{"formula": "L12 Au3Ni", "sg": "Pm-3m", "case": "(111) surface, 11.5 Å film", "xc": "DFT (PBE)", "remark": "doubtful", "density of states within about 0.2 eV of the Fermi level [states/eV per atom]": 0.695}
{"formula": "niobium disulfide (NbS₂)", "case": "Cl_S in a sheet, 1-in-24 replacement", "xc": "DFT (PBEsol)", "lattice constant a [Å]": 3.342, "height between the outermost atoms [Å]": 3.253, "mean distance from the doped site to its 3 nearest neighbours [Å]": 2.665, "change in area per atom [%]": 0.898}
{"formula": "Rb2WCl6", "sg": "Fm-3m", "xc": "DFT (PBE)", "remark": "doubtful", "density of states within about 0.4 eV of the Fermi level [states/eV per atom]": 0.797}
{"formula": "GaAl₇As₈", "sg": "P4̄m2", "case": "Mg_Al (site 3 of 3), 1-in-14 replacement", "xc": "r2SCAN meta-GGA", "theoretical widest gap near the Fermi level [eV]": 1.780, "theoretical gap between filled and empty levels [eV]": 0.000}
{"formula": "ZrSnS₂Se₂", "sg": "P2/m", "xc": "optB88-vdW", "remark": "doubtful", "density of states within about 0.4 eV of the Fermi level [states/eV per atom]": 0.207}
{"formula": "MgZn₃O₄", "sg": "Amm2", "case": "V_O[0] (next to 2 Mg and 2 Zn), 32-atom supercell", "xc": "DFT (PBE)", "theoretical widest gap near the Fermi level [eV]": 1.650, "theoretical gap between filled and empty levels [eV]": 1.650, "experimental value": "MgZn3O4 (alloy, P63mc): band gap 3.83 eV (film, optical absorption)"}
{"formula": "Sn₅S₄Se₆", "sg": "P3̄m1", "case": "P_S (site 2 of 2), 25% P doping", "xc": "PBE+D3(BJ)", "lattice constant a [Å]": 3.831, "lattice constant c [Å]": 28.30, "mean distance from the doped site to its 3 nearest neighbours [Å]": 2.540, "change in volume per atom [%]": -1.213}
{"formula": "AlB₃N₄", "case": "nanosheet", "xc": "DFT (PBEsol)", "theoretical band gap [eV]": 4.19}
{"formula": "ScInN₂", "sg": "P3m1", "case": "V_Sc[0] (site 2 of 3), 36-atom supercell", "xc": "DFT (PBEsol)", "remark": "doubtful: the moment doesn't fit the electron count, so bands are partly filled on this k-mesh", "theoretical widest gap near the Fermi level [eV]": 1.057, "theoretical gap between filled and empty levels [eV]": 0.000}
{"formula": "lead selenide (PbSe)", "case": "nanosheet", "xc": "optB88-vdW", "ionization potential [eV]": 4.64}
{"formula": "tetragonal strontium hafnate", "case": "P_O (6-fold site), 1-in-18 replacement", "xc": "SevenNet-0 (machine-learned potential)", "substitution energy [eV]": 6.78}
{"formula": "In₃GaBi₄(001) surface", "sg": "I4̄2m", "case": "film thickness 4.9 Å", "xc": "optB88-vdW", "work function [eV]": 4.54}
{"formula": "ScAlN₂(110) surface", "sg": "P4/mmm", "case": "film thickness 6.5 Å", "xc": "HSEsol", "electron affinity [eV]": 2.08}
{"formula": "MgZnO₂(112̄0) surface", "sg": "P3m1", "case": "film thickness 8.2 Å", "xc": "optB86b-vdW", "remark": "doubtful: it includes the strain energy of another functional's geometry", "surface energy [J/m²]": 1.41}
{"formula": "B1 magnesium oxide(001) surface", "case": "film thickness 17.0 Å", "xc": "DFT (PBE)", "theoretical smallest direct gap [eV]": 3.628, "experimental value": "bulk MgO (Fm-3m): band gap 7.8 eV"}
{"formula": "M'-YTaO4", "sg": "P2/c", "case": "(010) surface, 10.8 Å film", "xc": "SevenNet-0 (machine-learned potential)", "surface energy [J/m²]": 0.63}